We ran DFT-LDA on Nb₂CoAl₄ (space group Cm, no. 8) (ferromagnetic configuration) (remark: doubtful: it includes the strain energy of another functional's geometry) and found that its formation enthalpy is -0.23 eV per atom. When NiCo₅Al₄ (space group P4/mmm, no. 123) (under 5 GPa) is calculated with r2SCAN meta-GGA, the optical reflectance for 589 nm light is 56.06 %, the refractive index at a wavelength of 589 nm is 2.719, the extinction coefficient k at 589 nm is 3.305, the refractive index at a wavelength of 193 nm is 2.059 and the extinction coefficient k at 193 nm is 1.876. When V2Nb2O7 (space group C2/m) is calculated with PET-OMat-S (machine-learned potential), the average volume per atom is 14.7 Å3/atom. We ran HSE06+D3(BJ) on C9H5F3MoO3 (space group P1) (at 2 GPa) and found that its average volume per atom is 10.6 Å3/atom. In experiments on C9H5F3MoO3 (P1) at ambient pressure, the volume is 12.06 Å³/atom (123 K, diffraction). When Nb₁₅Co (space group Cmmm, no. 65) is calculated with GGA-PBEsol, the bulk modulus B_0 is 186 GPa. When W3Co2Al3 (space group P-62m) (+2.4% biaxial strain in the (11-20) plane) is calculated with GGA-PBEsol, the average volume per atom is 14.4 Å3/atom. We ran r2SCAN meta-GGA on Rh₂Ni₇ (space group Fmmm, no. 69) and found that its average volume per atom is 11.4 Å3/atom. We ran HSE06 hybrid DFT on Ba₂SiO₄ (space group P2₁/m, no. 11) and found that its average volume per atom is 18.1 Å3/atom. In experiments on Ba2SiO4 (Pnma), the volume is 15.84 Å³/atom (diffraction). We ran PET-OMat-S (machine-learned potential) on Mg₂ZrAu (space group I4/mmm, no. 139) and found that its average volume per atom is 20.3 Å3/atom. We ran HSE06 hybrid DFT on Pd₇Sn₃ (space group C2/m, no. 12) ((001) in-plane biaxial strain of +3%) and found that its average volume per atom is 16.9 Å3/atom. When W₂Mo₂CrC₅ (space group Amm2, no. 38) (ε_biax = -4.5% in the (001) plane, all other strains zero) is calculated with DFT-LDA, the average DOS within approximately ±0.2 eV of the Fermi level is 0.197 states/eV per atom. When CO₂-III (+1.2% [100] uniaxial strain) is calculated with HSE06+D3, the CBM effective mass is 0.71 m_e. When ZnLi7 (space group Fm-3m) is calculated with AM05, the bulk modulus B_0 is 22 GPa. When ZrAl₆ (space group Fm-3m, no. 225) is calculated with PET-MAD-S 1.6 (machine-learned potential), the formation enthalpy is -0.21 eV per atom. We ran r2SCAN meta-GGA on PbSnMg₂Se₄ (space group R3m, no. 160) and found that its average volume per atom is 24.4 Å3/atom. We ran mBEEF on Sc₂CrPd₉ (space group P4/mmm, no. 123) (remark: doubtful: it includes the strain energy of another functional's geometry) and found that its formation enthalpy is -0.66 eV per atom. We ran r²SCAN+rVV10 on VTe₂ (space group P6₃mc, no. 186) (remark: doubtful) and found that its average volume per atom is 26.5 Å3/atom. As measured, VTe2 (C2/m) has a volume of 24.47 Å³/atom (diffraction). When MnZn₁₂ (space group Im-3, no. 204) is calculated with r2SCAN meta-GGA, the net magnetization is 0.27 μ_B/atom. We ran GGA-PBEsol on Li₃AsSSe₃ (space group Amm2, no. 38) (ordering with Cm symmetry, 42% of pairs unlike) and found that its formation enthalpy is -0.57 eV per atom. We ran r2SCAN meta-GGA on TiBi₂ScO₆ (space group R3, no. 146) and found that its lowest zone-center optical phonon frequency (negative if imaginary) is 77.10 1/cm. We ran DFT-LDA on ScAgSi₂ (space group P4/nmm, no. 129) and found that its average DOS within approximately ±0.2 eV of the Fermi level is 0.478 states/eV per atom. We ran SOGGA on LiCoSi2O6 (space group R3) and found that its formation enthalpy is -2.22 eV per atom. We ran GGA-PBEsol on ZrFeRu₄ (space group F-43m, no. 216) and found that its calculated band gap is 0.00 eV. We ran LAK on GaBr₂ (space group C2/m, no. 12) (under 6 GPa) and found that its hole eff. mass (directional harmonic avg.) is 0.689 m_e and its median energy of optical transitions is 7.596 eV.